Compound & Symmetry & Method & Atomic volume [Å³/atom] & experiment \\
\hline
BiZn2VO6 & P-1 & r²SCAN & 13 & - \\
CsLuCdSe3 & Cmcm & r²SCAN+rVV10 & 30 & - \\
Dy2S3 & Pnma & r²SCAN & 21 & volume = 21.38 Å³/atom (diffraction) \\
Sc4Ga2O9 & P21/c & r²SCAN & 12 & - \\